Ti2Pt9Zn (space group P4/mmm), neutral Ti vacancy, 24-atom cell, from the pure elements | PET-MAD-S 1.6 (machine-learned potential) | formation enthalpy 4.27 eV
K2 O6 Sn1 Ta1 (space group Fm$\bar{3}$m, #225) | HSEsol | density of electronic states g(E) within roughly 0.4 eV on either side of the Fermi level 0.408 states/eV per atom
Cs1 O4 Os1 Rb1 (space group I$\bar{4}$, #82) | LDA (remark: doubtful: it includes the strain energy of another functional's geometry) | excess enthalpy over a mechanical mixture of I$\bar{4}$2m Rb$_{2}$OsO$_{4}$ and I$\bar{4}$2m Cs$_{2}$OsO$_{4}$ 0.257 meV atom⁻¹
C1 Ge1 Hf3 N1 (space group P$\bar{3}$m1, #164) | r2SCAN+D3(BJ) | density of electronic states g(E) within roughly 0.4 eV on either side of the Fermi level 0.288 states/eV per atom
FeSi-type PtAl, Mn substituting for Pt ($\mathrm{Mn_{Pt}}$), 6.25% Mn | HSEsol | density of electronic states g(E) within roughly 0.4 eV on either side of the Fermi level 0.113 states/eV per atom | spin polarisation in the vicinity of the Fermi level -23.70 % | total spin moment per cell 4.556 Bohr magnetons | maximum atom-resolved spin moment 4.234 Bohr magnetons
Al2 C2 Cr1 Nb3 (space group P3m1, #156), (11$\bar{2}$0) surface, 7.6 Å film | PBEsol | magnetization M 0.09 Bohr magnetons per atom
ordered Mg$_{0.25}$Zn$_{0.75}$Se$_{0.75}$Te$_{0.25}$ (space group R3m, #160), (11$\bar{2}$0) surface, 8.2 Å film | HSE06 | average nearest-neighbor distance ⟨d$_{NN}$⟩ 2.457 Å | film thickness (nucleus to nucleus) 7.086 Å | shortest interatomic distance 2.396 Å
stannite Cu$_{2}$CdSnSe$_{4}$ (space group I$\bar{4}$2m, #121), Mn substituting for Cu ($\mathrm{Mn_{Cu}}$), 25% Mn | HSE06 (remark: doubtful: the moment doesn't fit the electron count, so bands are partly filled on this k-mesh) | calculated largest E$_{g}$ near the Fermi energy 0.473 eV | calculated occupied-unoccupied gap 0.000 eV | total spin moment per cell 4.75 Bohr magnetons | maximum atom-resolved spin moment 4.453 Bohr magnetons; vs expt.: undoped Cu2CdSnSe4 (I-42m): band gap 0.96 eV
Ga1 Mg1 Sc1 (space group P6$_{3}$/mmc, #194), (10$\bar{1}$0) surface, 4.1 Å film | r2SCAN+SOC | surface energy 1.57 J m-2
double perovskite Ba$_{2}$CaReO$_{6}$ (space group I4/m, #87) | rev-vdW-DF2 | density of electronic states g(E) within roughly 0.4 eV on either side of the Fermi level 0.439 states/eV per atom
Ag1 Ga6 Sn1 (space group P4/mmm, #123), neutral vacant Ga site ($\mathrm{Vac_{Ga}}$) (next to 2 Ag, 8 Ga and 2 Sn), 32-atom cell | r2SCAN+rVV10 | density of electronic states g(E) within roughly 0.4 eV on either side of the Fermi level 0.395 states/eV per atom
orthorhombic KNbO$_{3}$, Hf substituting for K ($\mathrm{Hf_{K}}$), 25% Hf | PBEsol (remark: doubtful: the moment doesn't fit the electron count, so bands are partly filled on this k-mesh) | total spin moment per cell 0.733 Bohr magnetons | maximum atom-resolved spin moment 0.094 Bohr magnetons
Cd2 Th1 (space group P6/mmm, #191), (10$\bar{1}$1) surface, 15.9 Å film | r2SCAN (remark: doubtful) | density of electronic states g(E) within roughly 0.2 eV on either side of the Fermi level 0.655 states/eV per atom
Fe2PdAl2B2 (space group Cmmm) | HISS | density of electronic states g(E) within roughly 0.4 eV on either side of the Fermi level 0.163 states/eV per atom | spin polarisation in the vicinity of the Fermi level -4.02 % | maximum atom-resolved spin moment 2.111 Bohr magnetons
AgBrCl (space group Cm), sheet, 3 layers | r2SCAN+D3(BJ) | cleavage energy E$_{cl}$ 0.29 J m-2
Al1 In2 N2 P1 (space group Pm, #6), Se substituting for P ($\mathrm{Se_{P}}$) (next to 4 In), 1 in 4 | r2SCAN | lattice constant a 6.312 Å | unit-cell parameter b 3.558 Å | cell parameter along the c axis 8.946 Å | average nearest-neighbor distance at the 4-coordinate dopant site 2.562 Å | relative change in volume per atom 1.451 %
La1 O5 Si1 Y1 (space group Pc, #7), In substituting for Si ($\mathrm{In_{Si}}$) (site 1 of 2), 1 in 4 | PBEsol | calculated largest E$_{g}$ near the Fermi energy 3.289 eV | calculated occupied-unoccupied gap 0.502 eV
C3 Mg2 (space group C2/m, #12), (100) surface, 18.6 Å film | N12-SX | calculated E$_{gap}$ 1.64 eV
Ba1 Ga1 Ge1 H1 (space group P3m1, #156), (11$\bar{2}$0) surface, 6.5 Å film | HSE06 | calculated minimum direct band gap 0.909 eV
Ga3 Rh4 Sc1 (space group Pmmm, #47), neutral vacant Rh site ($\mathrm{Vac_{Rh}}$) (next to 6 Ga, 6 Rh and 2 Sc), 32-atom cell | PBEsol | density of electronic states g(E) within roughly 0.4 eV on either side of the Fermi level 0.336 states/eV per atom
Bi2 Sb4 Se1 Te8 (space group P3m1, #156), neutral Bi-on-Sb antisite ($\mathrm{Bi_{Sb}}$) (site 2 of 4), 45-atom cell, from the pure elements | MACE-MPA-0+D3(BJ) (machine-learned potential) | formation enthalpy -0.31 eV
ordered HfSn$_{0.5}$Ge$_{0.5}$O$_{4}$ (space group P2/m, #10), neutral H interstitial ($\mathrm{H_{i}}$), 24-atom cell | r2SCAN | greatest distance moved by any host atom 0.204 Å
Cu2ZnSnSe4 (space group I-42m), Y substituting for Sn, 1 in 4 | HSE06 (remark: doubtful) | calculated largest E$_{g}$ near the Fermi energy 0.724 eV; vs expt.: undoped Cu2ZnSnSe4 (tetragonal, I-4): band gap 1.0 eV
SrCu3 (space group R-3m), (11-20) surface, 6.2 Å film | rev-vdW-DF2 | vacuum work function 3.68 eV
Al1 Cu2 Se2 Te1 (space group Cmc2$_{1}$, #36) | r2SCAN+D3(BJ) | average volume per atom 22.5 Å³/atom
Cu1 In6 Sb2 (space group P$\bar{6}$2m, #189), (10$\bar{1}$0) surface, 20.4 Å film | MACE-MPA-0 (machine-learned potential) | surface energy 0.24 J m-2
Ba1 S3 Sc2 (space group P$\bar{3}$m1, #164), (11$\bar{2}$0) surface, 5.7 Å film | r2SCAN+SOC | vacuum work function 2.26 eV
Ir8 Mg1 (space group I4/mmm, #139) | HSE06 | density of electronic states g(E) within roughly 0.2 eV on either side of the Fermi level 0.652 states/eV per atom
Cl2 Hg2 P1 (space group C2/m, #12) | r2SCAN | calculated largest E$_{g}$ near the Fermi energy 1.909 eV | calculated occupied-unoccupied gap 1.909 eV
Al1 In2 P3 (space group Pm, #6) | r2SCAN | lattice constant a 7.053 Å | unit-cell parameter b 4.069 Å | cell parameter along the c axis 9.977 Å
δ-AuSn, Pd substituting for Sn ($\mathrm{Pd_{Sn}}$), 12.5% Pd | r2SCAN | lattice constant a 4.268 Å | cell parameter along the c axis 5.653 Å | average nearest-neighbor distance at the 6-coordinate dopant site 2.808 Å | relative change in volume per atom -3.051 %
Ge4 Si3 Sn5 (space group Cm, #8) | LDA | density of electronic states g(E) within roughly 0.4 eV on either side of the Fermi level 0.181 states/eV per atom